DFT results

Q: What does DFT-PBEsol give for Li2TeF6 [P-31c]?
A: The formation energy per atom is -2.39 eV per atom.

Q: What does TASK give for Ga2CS [I-42d]?
A: The harmonic average of the effective mass of holes over crystal directions is 0.362 mₑ.

Q: What does r2SCAN+D3(BJ) give for ZrTi4Se10 [P-3m1] (on the lattice of ZrTi4S10)?
A: The bulk modulus B0 is 75 GPa.

Q: What does r2SCAN-L give for Ir3Au5 [P4/mmm]?
A: The formation energy per atom is 0.39 eV per atom.

Task: estimate the HISS+SOC result for W5AlN6 [P3m1].
Answer: volume per atom 11.3 A^3/atom

Q: What does mBEEF give for MgCd8 [I4/mmm]?
A: The electronic density of states near the Fermi level (within about 0.2 eV) is 0.344 states/eV per atom.

Q: What does PBEsol+DMFT give for ordered Cr4In0.5Ga0.5 [P4/m] ([110]–[001] shear strain: +3%)?
A: The calculated bandgap energy is 0.00 eV.

Task: estimate the EAM (force field) result for MoNi3 [Pmmn] (biaxially strained by +0.8% in the (001) plane).
Answer: volume per atom 12.0 A^3/atom
In experiments on unstrained MoNi3 (Pmmn), the volume is 11.90 Å³/atom (diffraction).

Q: What does DFT-r2SCAN give for MgTcF6 [R-3] (at a pressure of 5 GPa)?
A: The unit-cell edge length a is 4.753 angstrom, the unit-cell edge length c is 13.72 angstrom, the density is 4.384 g/cm³, the mean NN distance is 1.931 angstrom, the shortest Tc–neighbor distance in the first coordination shell is 1.928 angstrom and the longest Tc–neighbour distance in the first coordination sphere is 1.928 angstrom.

Q: What does r2SCAN+rVV10 give for Cr4TlGa [P4/nmm] (remark: doubtful)?
A: The net magnetization is 0.03 μB per atom.

Q: What does DFT-HSE06 give for Si2CSn [Pmm2] (at a pressure of 3 GPa)?
A: The calculated bandgap energy is 0.00 eV.

Q: What does rSCAN give for GeSc2Se2Te2 [R-3m]?
A: The electronic density of states near the Fermi level (within about 0.2 eV) is 0.730 states/eV per atom.

Task: estimate the EAM (force field) result for Fe7Pb [I4/mmm].
Answer: G_VRH 52.06 GPa, modulus of elasticity (Hill average) 139.1 GPa, second-order elastic constant C11 240.8 GPa, second-order elastic constant C12 93.09 GPa, second-order elastic constant C13 124.0 GPa and second-order elastic constant C33 144.0 GPa

Q: What does DFT (LDA) give for MnFe2Ni8 [C2/m] (remark: doubtful: it includes the strain energy of another functional's geometry)?
A: The formation energy per atom is -0.02 eV per atom.

Q: What does PET-OMAD-S (machine-learned potential) give for Sr2Mg2SiGe [P2_1/m]?
A: The bulk modulus B0 is 41 GPa.

Task: estimate the DFT-PBEsol result for Sc2In2AlN5 [R3m] (R3m atomic arrangement with 12% mixed pairs).
Answer: volume per atom 11.2 A^3/atom